DFT results

Compound  Symmetry  System  Method  Remark  Result  experiment
Na2HgSnSe4  I-42m  -  r²SCAN  -  calculated Eg (direct) 1.845 eV  -
Ti5Pt  C2/m  -  PBEsol  without LO-TO splitting  maximum zone-center phonon frequency (no LO-TO splitting) 286 1/cm  -
Cu₂GeS₄Sr  I4̄2m, tetragonal  -  HSE03  -  calculated band gap 1.89 eV  Cu2GeS4Sr (trigonal): band gap = 2.8 eV
MoO₆W  P4mm, tetragonal  -  PBEsol  -  heat of formation -2.10 eV per atom  -
Ag₂F₈Mg  I422, tetragonal  -  HSE06  -  calculated Eg (direct) 3.270 eV; median energy of optical transitions 6.279 eV  -
davemaoite (CaO₃Si)  Pm3̄m, cubic  -2.25% biaxial strain in the (001) plane, other dimensions held  AM05  -  electron effective mass m* 0.41 m₀  -
O₈Sr₃V₂  C2, monoclinic  -0.8% biaxial strain in the (001) plane  PBEsol  -  volume per atom 13.7 Å³/atom  unstrained O8Sr3V2 (R-3m): volume = 14.10 Å³/atom (diffraction)
BiMoN₃  Ama2, orthorhombic  -  r²SCAN  -  orientationally averaged effective hole mass (harmonic average) 0.453 m₀; median energy of optical transitions 3.828 eV  -
CNNbTa  R3̄m, rhombohedral  +1.2% uniaxial strain along [0001]  r²SCAN  -  DOS near EF (about ±0.2 eV) 0.260 states/eV per atom; elastic strain energy 1.906 meV per atom; uniaxial stress (tension positive) 4.849 GPa  -
CoS₈Ti₄  C2/m, monoclinic  -  PBEsol  -  a-axis length 10.96 Å; lattice parameter b 6.674 Å; c-axis length 7.893 Å; crystal density 4.009 g cm⁻³; mean nearest-neighbour distance 2.327 Å; β angle of the conventional unit cell 133.3 degrees  b = 6.804 Å (neutron powder diffraction, on the paper's own axes)
I₃Ni₃Sb  Pm, monoclinic  -  PET-OMat-S (machine-learned potential)  -  frequency of the lowest Γ-point optical mode (negative values denote imaginary frequencies) 41.56 1/cm  -
Al  Pm3̄n, cubic  -  HSE06  -  calculated band gap 0.00 eV  Al (phase not stated): band gap = 0 eV (a metal, no gap)
Ti3Pb  Cmcm  -  PBEsol  -  heat of formation -0.12 eV per atom  -
RhCo3Ag3Cu  P-4m2  -  LDA  -  total magnetic moment per atom 0.71 Bohr magnetons per atom  -
Hg₂SSe  I4₁/amd, tetragonal  -  LDA  -  DOS near EF (about ±0.2 eV) 0.517 states/eV per atom  -
Cd₂CuSe₄Sn  Imm2, orthorhombic  -  r2SCAN+rVV10  -  crystal density 6.128 g cm⁻³; mean nearest-neighbour distance 2.560 Å; a-axis length 7.067 Å; lattice parameter b 7.109 Å; c-axis length 7.799 Å; average Se-site bond length (4 nearest neighbors) 2.709 Å  -
NbW2S5Te  Cm  -1% biaxial strain in the (010) plane  rev-vdW-DF2  -  DOS near EF (about ±0.2 eV) 0.396 states/eV per atom; elastic strain energy 1.762 meV per atom; mean biaxial stress (tension positive) -1.287 GPa  -
KSbCl4  C2/m  -  rev-vdW-DF2  -  volume per atom 29.7 Å³/atom  -
ZrIrNiSn  R3m  +1.2% uniaxial strain along [11-20]  PET-MAD-S 1.6 (machine-learned potential)  -  elastic strain energy 0.230 meV per atom; uniaxial stress (tension positive) 0.856 GPa  -
Cr₄InNiSe₈  F4̄3m, cubic  -  PET-OMat-S (machine-learned potential)  -  VRH shear modulus G 24.39 GPa; VRH Young's modulus 65.18 GPa; elastic constant C11 96.74 GPa; elastic constant C12 51.12 GPa; elastic constant C44 25.50 GPa; polycrystalline Poisson's ratio ν (Hill average) 0.336  -
O₂Zr  Pbcn, orthorhombic  -  N12  -  volume per atom 12.2 Å³/atom  O2Zr (P21/c): volume = 11.88 Å³/atom (diffraction)
Al₂GeMn  Cmcm, orthorhombic  spins ferromagnetic  LDA  -  DOS near EF (about ±0.4 eV) 0.576 states/eV per atom; highest spin magnetic moment among all atomic sites 0.000 Bohr magnetons  -
C₆H₁₆O₁₄  P1̄, triclinic  -1.5% biaxial strain in the (001) plane  HSE06+D3(BJ)  -  calculated Eg (direct) 7.064 eV; orientationally averaged effective hole mass (harmonic average) 1.702 m₀  -
Rb2WBr2I4  I4/mmm  -  HSE06  doubtful: a missing or small moment may come from starting with too little spin, or none  calculated band gap 0.47 eV  -
NiO₄V  C2/m, monoclinic  -  HSE06  -  total magnetic moment per atom 0.17 Bohr magnetons per atom  -
Hf2Ni4ZnAl  P-3m1  -  M06-SX  -  volume per atom 14.1 Å³/atom  -
CSi₇  I4̄2m, tetragonal  -  PBEsol  -  volume per atom 17.1 Å³/atom  -
SrCuSeF  P4/nmm  -  HLE17  -  strong-absorption edge at α = 10 × 10⁴ cm⁻¹ 3.427 eV; spectral reflectance at 589 nm 16.80 %; index of refraction at 589 nm 2.389; optical extinction coefficient at a wavelength of 589 nm 0.001; index of refraction at 193 nm 2.060; optical extinction coefficient at a wavelength of 193 nm 1.120  -
Sc2InGa2N5  P1  -  PBEsol  -  volume per atom 10.8 Å³/atom  -
Cd2ZnSe2Te  P3m1  -  Stillinger-Weber (force field)  -  K0 54 GPa  -
CuNSTi  R3̄m, rhombohedral  at 16 GPa  LDA  -  DOS near EF (about ±0.2 eV) 0.098 states/eV per atom  -
Zn7Se5Te2  R3m  -  MACE-MPA-0 (machine-learned potential)  -  frequency of the lowest Γ-point optical mode (negative values denote imaginary frequencies) 23.70 1/cm  -